BaYLiAg (space group I4/mmm) was studied in r2SCAN+SOC, where its calculated band gap equals 0.00 eV. Within rMS-RPBEl, Sc3Cu2Zn (space group No. 123) (+1% [110] uniaxial strain, lateral dimensions fixed) is found to have a calculated band gap of 0.00 eV. BaIr2Cu (space group No. 160) (under biaxial strain of -3.6% in the (0001) plane, other dimensions fixed) was studied in HSE12s+SOC, where its calculated band gap equals 0.00 eV. Within r²SCAN, Mg2Cd2SeS3 (space group No. 1) is found to have a calculated band gap of 2.26 eV. Within HSE06, Pb5ZnSe6 (space group C2/m) is found to have a calculated band gap of 1.23 eV. In2AlP2As (space group No. 156) (under biaxial strain of -4.5% in the (0001) plane, other dimensions fixed) was studied in LDA, where its calculated band gap equals 1.07 eV. In experiments on ZnV2O6 (C2/m) at ambient pressure, the band gap is 2.09 eV (powder, diffuse reflectance). ZnV2O6 (space group No. 38) (under 8 GPa pressure) was studied in HSE06, where its calculated band gap equals 3.25 eV. Within HISS, LaScNi2Sn2 (space group No. 164) (shear strain of +2.25% between the [11-20] and [0001] directions) is found to have a calculated band gap of 0.00 eV. Experiment gives Ti3N4 (phase not stated) an optical gap of 0.93 eV. Ti3N4 (space group No. 12) was studied in HSEsol, where its calculated band gap equals 1.06 eV. MoPd6Zn (space group No. 123) was studied in r²SCAN, where its calculated band gap equals 0.00 eV. Within HISS, Y2Mn2CoCuGe4 (space group C222) is found to have a calculated band gap of 0.00 eV. Within PBEsol, KLiAl2Si2 (space group No. 99) is found to have a calculated band gap of 0.00 eV. CsIBr6 (space group R-3m) was studied in HISS+SOC, where its calculated band gap equals 1.61 eV. Zn4STe3 (space group No. 25) was studied in HSE06, where its calculated band gap equals 1.90 eV. Within r2SCAN+D3(BJ)-ATM, 2H-CuAlO2 (space group No. 194) (under biaxial strain of -3.6% in the (11-20) plane, other dimensions fixed) is found to have a calculated band gap of 2.58 eV. In experiments on SnS2 (4-layer polytype, P63mc) at ambient pressure, the band gap is 2.22 eV (optical absorption). 4H-SnS2 (space group P63mc) (at 4 GPa) was studied in r2SCAN+D3(BJ), where its calculated band gap equals 1.21 eV. Within HSE06, TiSiC2 (space group No. 31) is found to have a calculated band gap of 1.76 eV. Within BLYP, Pb4CdS5 (space group No. 87) is found to have a calculated band gap of 1.17 eV. Within HISS, ZrTiZnIn (space group P4mm) is found to have a calculated band gap of 0.00 eV. YPd2Al3 (space group No. 191) (under biaxial strain of +3% in the (10-10) plane, other dimensions fixed) was studied in HSE06, where its calculated band gap equals 0.00 eV. Within HSEsol, TiCuAl2 (space group No. 119) is found to have a calculated band gap of 0.00 eV. LaRuNiP2 (space group No. 119) was studied in PBEsol+DMFT, where its calculated band gap equals 0.00 eV. Rb2SICl3Br2 (space group Fmm2) (on the lattice of Cs2SICl3Br2) was studied in DD-r2SCANH, where its calculated band gap equals 3.11 eV. Within DD-RSH-CAM, Rb2PdF2Br2 (space group Pmm2) (on the lattice of Rb2PdF2Cl2) is found to have a calculated band gap of 4.87 eV. Within HSE06, SiTe2 (space group No. 122) is found to have a calculated band gap of 1.75 eV. MoPtAl2 (space group No. 123) was studied in AM05+SOC, where its calculated band gap equals 0.00 eV. Hg3ZnSeTe3 (space group No. 6) was studied in r2SCAN+SOC (remark: doubtful: so small a gap may close between the k-points), where its calculated band gap equals 0.02 eV. Li2BaSiS4 (space group I-42m) (on the lattice of Li2RaSiS4) was studied in HISS, where its calculated band gap equals 4.17 eV. Sc2GaN3 (space group No. 156) (with the lattice vectors of In2GaN3) was studied in HISS, where its calculated band gap equals 3.96 eV. Na3Sr3AsSb2 (space group No. 189) (under 1.5 GPa pressure) was studied in DSH, where its calculated band gap equals 2.03 eV. In experiments on unstrained PbO2 (β, P42/mnm), the optical gap is 1.7 eV. Within AM05, pyrite-type PbO2 (space group No. 205) (shear strain of +4.5% between the [110] and [001] directions) is found to have a calculated band gap of 0.00 eV. Within HISS+SOC, Al5As2Sb3 (space group No. 119) (with the lattice vectors of Ga5As2Sb3) is found to have a calculated band gap of 1.67 eV.